| Compound | Symmetry | System | experiment | Functional | Remark | Result |
|---|---|---|---|---|---|---|
| GaAl2PAs2 | P3m1 | S substituting for As (next to 4 Al), 1 in 8 | - | GGA-PBE | - | calculated widest gap in the density of states around EF 1.094 eV; calculated energy gap between occupied and unoccupied states 0.000 eV |
| MgZnO2 | Amm2, no. 38 | neutral native oxygen interstitial (O_i), 32-atom supercell at -0.5% (10-10) epitaxial strain | Mg0.5Zn0.5O (alloy): band gap = 4.5 eV (film) | mBJ | - | calculated widest gap in the density of states around EF 3.467 eV; calculated energy gap between occupied and unoccupied states 3.467 eV |
| NaScO2 | I4_1/amd, no. 141 | lutetium substituting for scandium (Lu_Sc), 1 in every 8 substituted | - | B3LYP | - | calculated widest gap in the density of states around EF 5.554 eV; calculated energy gap between occupied and unoccupied states 5.554 eV |
| CuCd2GaS4 | I-42m | Mg substituting for Cu, 1 in 5 | - | optB86b-vdW | - | calculated widest gap in the density of states around EF 0.544 eV; calculated energy gap between occupied and unoccupied states 0.000 eV |
| Al4As3P | P-43m, no. 215 | zinc substituting for aluminum (Zn_Al), 1 in every 16 substituted | - | r2SCAN meta-GGA | - | calculated widest gap in the density of states around EF 1.649 eV; calculated energy gap between occupied and unoccupied states 0.000 eV |
| GaAlO3 | R3, no. 146 | chlorine substituting for oxygen (Cl_O) (site 2 of 2), 1 in every 24 substituted | GaAlO3 (alloy, R-3c): band gap = 6.45 eV (film, XPS energy-loss onset) | GGA-PBEsol | - | calculated widest gap in the density of states around EF 3.300 eV; calculated energy gap between occupied and unoccupied states 0.000 eV |
| ilmenite-type ZnGeO3 | R-3, no. 148 | - | - | PBEsol+D3 | - | calculated widest gap in the density of states around EF 2.086 eV; calculated energy gap between occupied and unoccupied states 2.086 eV |
| Mg2ZnO3 | P-3m1 | neutral Mg-on-Zn antisite, 24-atom cell | - | GGA-PBEsol | - | calculated widest gap in the density of states around EF 3.043 eV; calculated energy gap between occupied and unoccupied states 3.043 eV |
| In2GaP2As | Imm2, no. 44 | neutral phosphorus antisite on the gallium site (P_Ga), supercell size: 30 atoms | - | revPBE | doubtful | calculated widest gap in the density of states around EF 0.399 eV |
| Y2O2Te | I4/mmm, no. 139 | - | - | GGA-PBEsol | - | calculated widest gap in the density of states around EF 1.007 eV; calculated energy gap between occupied and unoccupied states 1.007 eV |
| zincblende ZnSe | - | - | band gap = 2.7 eV (zincblende, 298 K) | PBE+D3(BJ) | - | calculated widest gap in the density of states around EF 1.303 eV; calculated energy gap between occupied and unoccupied states 1.303 eV |
| K3AuO | Pm-3m | N substituting for O, 1 in 7 | - | DFT-LDA | - | calculated widest gap in the density of states around EF 0.428 eV; calculated energy gap between occupied and unoccupied states 0.000 eV |